DFT results

SevenNet-0 (machine-learned potential) gives SnGe3S4 (Cmmm) (remark: without LO-TO splitting) a highest zone-center phonon of 221 cm⁻¹. revPBE predicts that Li4Cl3Br (Cmmm) (-3% uniaxial strain along [100]) (remark: without LO-TO splitting) has a highest zone-center phonon of 384 cm⁻¹. DFT (PBEsol) predicts that ZnCoF4 (Cmmm) (remark: without LO-TO splitting) has a highest zone-center phonon of 505 cm⁻¹. DFT (PBEsol) gives 4H-silicon carbide (P6_3mc) ((0001) plane strained biaxially by -4.5%) (remark: without LO-TO splitting) a highest zone-center phonon of 960 cm⁻¹. Measurements on unstrained SiC (3-layer polytype, F-43m) find a highest zone-centre phonon of 795 cm⁻¹ (Raman). DFT (LDA) predicts that RbAgF3 (Pm-3m) (+0.5% strain applied along the [111] axis) (remark: without LO-TO splitting) has a highest zone-center phonon of 477 cm⁻¹. Experiment gives unstrained RbAgF3 (tetragonal distorted perovskite, I4/mcm) a highest zone-centre phonon of 477 cm⁻¹ (powder, 300 K, Raman). DFT (PBEsol) gives zirconium germanate (C2/m) (remark: without LO-TO splitting) a highest zone-center phonon of 898 cm⁻¹. In experiments on ZrGeO4 (I41/a), the highest zone-centre phonon is 802 cm⁻¹ (powder, Raman spectroscopy). DFT (r2SCAN) gives YIn4N5 (I4/mmm) (at the lattice parameters of YSc4N5) (remark: without LO-TO splitting) a highest zone-center phonon of 631 cm⁻¹. RPBE predicts that GaAlBi2 (P-4m2) (remark: without LO-TO splitting) has a highest zone-center phonon of 271 cm⁻¹. BLYP predicts that SiGe (Pmma) (remark: without LO-TO splitting) has a highest zone-center phonon of 438 cm⁻¹. In the lab, Si0.5Ge0.5 (diamond-type random alloy, Fd-3m) shows a highest zone-centre phonon of 490 cm⁻¹ (film, 300 K, Raman scattering). PET-OMAD-S (machine-learned potential) gives a sheet of tantalum disulfide (ε_biax = -1.2% in plane) (remark: without LO-TO splitting) a highest zone-center phonon of 387 cm⁻¹. DFT (PBE) gives Al2AsSb (R3m) (remark: without LO-TO splitting) a highest zone-center phonon of 347 cm⁻¹. MACE-MPA-0 (machine-learned potential) predicts that WMo2CrN4 (P3m1) (remark: without LO-TO splitting) has a highest zone-center phonon of 616 cm⁻¹.